DFT results

## InS (space group C2/m, #12), biaxially strained by +3% in the (010) plane, cell otherwise fixed
GW (G₀W₀@PBE) results
calculated band gap: 1.20 eV
expt.: unstrained InS (Pnnm): band gap 1.9 eV (single crystal, 300 K, optical measurements)